DFT results

Fe<sub>4</sub>Co (R-3m, No. 166), under biaxial strain of -2.4% in the (0001) plane by DFT (PBEsol) (remark: doubtful) → length of lattice vector a 2.347 Å, unit-cell parameter c 29.80 Å, D<sub>calc</sub> 9.892 g/cm3, mean NN distance 2.347 Å, minimum first-shell coordination distance d<sub>min</sub> of Fe 2.347 Å, maximum first-shell Fe–neighbour separation r<sub>max</sub> 2.419 Å
Cs<sub>2</sub>TlBiBr<sub>6</sub> (Fm-3m, No. 225) by DFT (PBE) → length of lattice vector a 12.09 Å, D<sub>calc</sub> 4.350 g/cm3, mean NN distance 3.186 Å
HfZr3C3N (R3m), +0.8% biaxial strain in the (11-20) plane by DFT (PBEsol) → length of lattice vector a 3.292 Å, unit-cell parameter c 32.30 Å, D<sub>calc</sub> 8.304 g/cm3, mean NN distance 2.292 Å, minimum first-shell coordination distance d<sub>min</sub> of N 2.315 Å, maximum first-shell N–neighbour separation r<sub>max</sub> 2.367 Å
Mn<sub>2</sub>SiO<sub>5</sub> (Cmc2<sub>1</sub>, No. 36) by PBE+U → length of lattice vector a 14.45 Å, b 4.568 Å, unit-cell parameter c 5.218 Å
GeSiN<sub>2</sub>O (Cc, No. 9), -1% [010] uniaxial strain by DFT (PBEsol) → length of lattice vector a 9.168 Å, b 5.589 Å, unit-cell parameter c 4.994 Å, D<sub>calc</sub> 3.757 g/cm3, mean NN distance 1.698 Å, minimum first-shell coordination distance d<sub>min</sub> of Ge 1.766 Å
AuCu<sub>5</sub>I<sub>6</sub> (P3m1, No. 156) by DFT (PBEsol) → length of lattice vector a 4.246 Å, unit-cell parameter c 21.21 Å, D<sub>calc</sub> 6.397 g/cm3, mean NN distance 2.594 Å
Er4PrCo6Sn11 (Cmmm) by DFT (PBE) → length of lattice vector a 14.38 Å, b 15.09 Å, unit-cell parameter c 4.240 Å
Sr<sub>2</sub>SnZrO<sub>6</sub> (P4/mmm, No. 123) by DFT (PBEsol) → length of lattice vector a 5.768 Å, unit-cell parameter c 4.108 Å, D<sub>calc</sub> 5.845 g/cm3, mean NN distance 2.207 Å, minimum first-shell coordination distance d<sub>min</sub> of O 2.028 Å, maximum first-shell O–neighbour separation r<sub>max</sub> 2.054 Å
Zr<sub>4</sub>CN<sub>3</sub> (Pm-3m, No. 221) by DFT (PBEsol) → length of lattice vector a 4.581 Å, D<sub>calc</sub> 7.234 g/cm3, mean NN distance 2.291 Å, minimum first-shell coordination distance d<sub>min</sub> of C 2.291 Å, maximum first-shell C–neighbour separation r<sub>max</sub> 2.291 Å
zinc-blende BP (F-43m) by DFT (PBE) → length of lattice vector a 4.546 Å, D<sub>calc</sub> 2.954 g/cm3, mean NN distance 1.969 Å; vs lab value: a = 4.54 Å (zincblende, 298 K), density 2.9 g/cm³ (cubic, 298 K)
FeB-type titanium monosilicide by DFT (PBEsol) → length of lattice vector a 6.455 Å, b 3.621 Å, unit-cell parameter c 4.964 Å, D<sub>calc</sub> 4.348 g/cm3, mean NN distance 2.468 Å, minimum first-shell coordination distance d<sub>min</sub> of Si 2.391 Å; vs lab value: a = 6.55, b = 3.64, c = 4.99 Å (published cell of synthetic TiSi, on the paper's own axes), density 4.34 g/cm³ (FeB type)
Ge<sub>3</sub>Si<sub>3</sub>N<sub>8</sub> (Cc, No. 9), under biaxial strain of +2.4% in the (001) plane by DFT (PBE) → length of lattice vector a 8.246 Å, b 14.24 Å, unit-cell parameter c 5.756 Å, D<sub>calc</sub> 4.071 g/cm3, mean NN distance 1.788 Å, minimum first-shell coordination distance d<sub>min</sub> of N 1.756 Å
GeSi<sub>2</sub> (C2/m, No. 12) by DFT (PBEsol) → length of lattice vector a 12.92 Å, b 3.908 Å, unit-cell parameter c 5.510 Å, D<sub>calc</sub> 3.397 g/cm3, mean NN distance 2.368 Å, β angle of the conventional unit cell 115.2 degrees
Gd3CoGe2 (Pnma) by PBE+U → length of lattice vector a 11.70 Å, b 4.171 Å, unit-cell parameter c 11.42 Å; vs lab value: a = 11.585, b = 4.191, c = 11.209 Å (polycrystal, powder X-ray diffraction, on the paper's own axes)
Ga<sub>2</sub>AlN<sub>3</sub> (Cm, No. 8), +3% [100] uniaxial strain by DFT (PBEsol) → length of lattice vector a 11.97 Å, b 3.143 Å, unit-cell parameter c 7.426 Å, D<sub>calc</sub> 5.138 g/cm3, mean NN distance 1.923 Å, minimum first-shell coordination distance d<sub>min</sub> of Ga 1.934 Å
paraelectric hexagonal YMO, FM by DFT (PBEsol) → length of lattice vector a 3.565 Å, unit-cell parameter c 11.17 Å, D<sub>calc</sub> 5.183 g/cm3, mean NN distance 1.976 Å; vs lab value: YMnO3 (hexagonal, P63cm): density 5.14 g/cm³ (single crystal)
NaV<sub>4</sub>Mn<sub>3</sub>O<sub>12</sub> (P-1, No. 2) by PBE+U → length of lattice vector a 6.477 Å, b 6.477 Å, unit-cell parameter c 6.480 Å
Ta<sub>2</sub>NbMoCo<sub>8</sub> (P3m1, No. 156) by DFT (PBE) → length of lattice vector a 4.760 Å, unit-cell parameter c 7.716 Å, D<sub>calc</sub> 11.21 g/cm3, mean NN distance 2.481 Å, minimum first-shell coordination distance d<sub>min</sub> of Ta 2.718 Å, maximum first-shell Ta–neighbour separation r<sub>max</sub> 2.962 Å
In3Al2BN6 (P31m), +1% uniaxial strain along [0001] by DFT (PBE) → length of lattice vector a 5.610 Å, unit-cell parameter c 5.443 Å, D<sub>calc</sub> 5.521 g/cm3, mean NN distance 1.835 Å, minimum first-shell coordination distance d<sub>min</sub> of Al 1.855 Å, maximum first-shell Al–neighbour separation r<sub>max</sub> 2.055 Å
La2CoNi (R3m) by DFT (PBE) → length of lattice vector a 4.033 Å, unit-cell parameter c 22.11 Å, D<sub>calc</sub> 6.327 g/cm3, mean NN distance 2.664 Å, minimum first-shell coordination distance d<sub>min</sub> of Ni 2.328 Å, maximum first-shell Ni–neighbour separation r<sub>max</sub> 2.328 Å
germanium oxide (GeO<sub>2</sub>) (P3<sub>2</sub>21, No. 154), at a pressure of 9 GPa by DFT (PBE) → length of lattice vector a 4.714 Å, unit-cell parameter c 5.597 Å, D<sub>calc</sub> 4.840 g/cm3, mean NN distance 1.752 Å, Ge-site bond length averaged over the 4 nearest neighbours 1.759 Å; vs lab value: GeO2 (hexagonal, α-quartz type, P3121) at ambient pressure: density 4.228 g/cm³; GeO2 (α-quartz type, P3121) at ambient pressure: a = 4.987, c = 5.652 Å (299 K)
Cu2PbNP (P4/mmm) by DFT (PBE) → length of lattice vector a 3.898 Å, unit-cell parameter c 5.391 Å, D<sub>calc</sub> 7.686 g/cm3, mean NN distance 2.260 Å, minimum first-shell coordination distance d<sub>min</sub> of Cu 1.949 Å, maximum first-shell Cu–neighbour separation r<sub>max</sub> 1.949 Å
HgZnSTe (P-4m2, No. 115) by DFT (PBE) → length of lattice vector a 4.272 Å, unit-cell parameter c 12.25 Å, D<sub>calc</sub> 6.324 g/cm3, mean NN distance 2.562 Å
Y2CdZrO6 (P21/c), -1.5% uniaxial strain along [100] by DFT (PBE) → length of lattice vector a 8.998 Å, b 5.404 Å, unit-cell parameter c 5.771 Å, D<sub>calc</sub> 5.652 g/cm3, mean NN distance 2.154 Å, minimum first-shell coordination distance d<sub>min</sub> of Cd 2.203 Å